When SrNi₂F₆ in P3̄1m, no. 162 is calculated with r²SCAN (remark: the magnetic order is undecided), the largest atomic moment is 1.72 μB, the magnetisation is 0.37 T and the lead of parallel spins over the best other order is 0.0 meV per magnetic atom.
When Mn3Pt7 in C2/m is calculated with r²SCAN, the largest atomic moment is 4.11 μB, the magnetisation is 0.00 T, the size of the spin polarisation at Fermi level is 0.00 % and the lead of parallel spins over the best other order is -68 meV per magnetic atom.
When GdNiGa₃ in I4mm, no. 107 is calculated with r²SCAN, the largest atomic moment is 7.11 μB, the magnetisation is 0.00 T, the size of the spin polarisation at Fermi level is 0.00 % and the lead of parallel spins over the best other order is -6 meV per magnetic atom.
When SmMnSi2 in Cmcm is calculated with r²SCAN (remark: 4f moments left out), the largest atomic moment is 3.10 μB, the magnetisation is 0.00 T, the size of the spin polarisation at Fermi level is 0.00 % and the lead of parallel spins over the best other order is -44 meV per magnetic atom. Measurements on it find a saturation moment per atom of 0.475 μB (powder, 4.2 K, magnetisation extrapolated to infinite field).